Simulation summary

CGe2Si5 in #160; PBEsol; near-Fermi-level density of states (DOS, window half-width ≈ 0.4 eV) 0.105 states/eV per atom
GaAlS3 in P-1, neutral Li interstitial, 30-atom cell, from the pure elements; r²SCAN (remark: doubtful: it includes the strain energy of another functional's geometry); formation energy E_f -0.59 eV
YScInN3 (010) surface in #44, slab thickness = 4.7 Å; LDA; E_vac − E_CBM 2.50 eV
rock-salt HfN in Fm-3m, (001) surface, 4.5 Å film; PBEsol; near-Fermi-level density of states (DOS, window half-width ≈ 0.2 eV) 0.474 states/eV per atom
Si3Ge2Sn in #156; r²SCAN; hole conductivity effective mass (directional harmonic mean) 0.145 m_e
corundum-type In2O3 (0001) surface, slab thickness = 9.8 Å; HSE06@PBE; valence band maximum below the vacuum level 7.48 eV [expt.: In2O3 (Ia-3): ionisation energy 8.15 eV]
ordered Hf0.75Zr0.25O2 in #115, neutral V_Hf center (site 2 of 2), simulation box of 48 atoms; PBEsol; net magnetic moment of the simulation cell (spin only) 4 Bohr magnetons; largest on-site spin moment 0.574 Bohr magnetons
AgAlO2 in P63/mmc; HSEsol; calculated largest gap near E_F 2.936 eV; calculated energy of the lowest unoccupied state relative to the highest occupied state 2.936 eV [expt.: AgAlO2 (Pna21): band gap 2.83 eV]
InScAl2O6 in #8; mBJ; electron effective mass m* 0.53 m_e
ordered ZnS0.5Se0.5 in #115, Cd_Zn center (next to 4 S), on 1 of 16 sublattice sites; PBE0@PBE; calculated largest gap near E_F 3.387 eV; calculated energy of the lowest unoccupied state relative to the highest occupied state 3.387 eV
Na2Be3S4 in #187, neutral V_S center (3-fold site), 27-atom simulation cell, with respect to the elemental phases; MACE-MPA-0 (machine-learned potential); formation energy E_f 4.64 eV
Al6AsP5 in #8; optB88-vdW (remark: doubtful: it includes the strain energy of another functional's geometry); ΔH_f -0.73 eV/atom
InTe in #194, atomically thin sheet, 2L; PBE+D3; energy of cleavage 0.26 J/m2
Ga2NP (11-20) surface in #160, slab thickness = 3.5 Å; optB88-vdW (remark: doubtful: it includes the strain energy of another functional's geometry); γ_surf 0.57 J/m2
ScIn3AlGaN6 in #8; PBEsol; volume per atom 13.7 Å³/atom
HfVN2 in P-6m2, (11-20) surface, 3.6 Å film; r²SCAN; magnetic moment 0.56 μB/atom
AuGaSeTe (11-20) surface in #160, slab thickness = 4.3 Å; PBEsol; E_vac − E_CBM 3.82 eV
clinoenstatite-type MgGeO3 (001) surface, slab thickness = 10.3 Å; PBE; calculated direct gap E_g,dir 2.110 eV [expt.: bulk MgGeO3 (Pbca): optical gap 5.68 eV (polycrystal, 295 K, diffuse reflectance)]
VSnS4 in #10, atomically thin sheet, 1-layer-thick film; PBE+D3(BJ); electron work function 5.94 eV
In5P4As in I-4m2; PBE; elastic constant C33 83.20 GPa; elastic constant C44 39.30 GPa; Poisson's ratio from the Hill-averaged bulk and shear moduli 0.277; Vickers hardness (empirical model) 4.521 GPa; aggregate compressional wave velocity V_P 4.520 km s⁻¹; speed of sound (shear waves, polycrystal) 2.512 km s⁻¹
trigonal Te (0001) surface, slab thickness = 11.9 Å; HSE06; valence band maximum below the vacuum level 5.42 eV [expt.: Te (P3121): ionisation energy 4.9 eV (sum of gap and electron affinity)]
LiAg2 (0001) surface in #164, slab thickness = 20.6 Å; PBEsol; γ_surf 0.94 J/m2
GeSiO4 in P21/c, (010) surface, 10.9 Å film; PBE+D3 (remark: doubtful: it includes the strain energy of another functional's geometry); γ_surf 1.15 J/m2
TaWS4 in #164, neutral S_W center, simulation box of 36 atoms; PBE+D3(BJ) (remark: doubtful); near-Fermi-level density of states (DOS, window half-width ≈ 0.4 eV) 0.420 states/eV per atom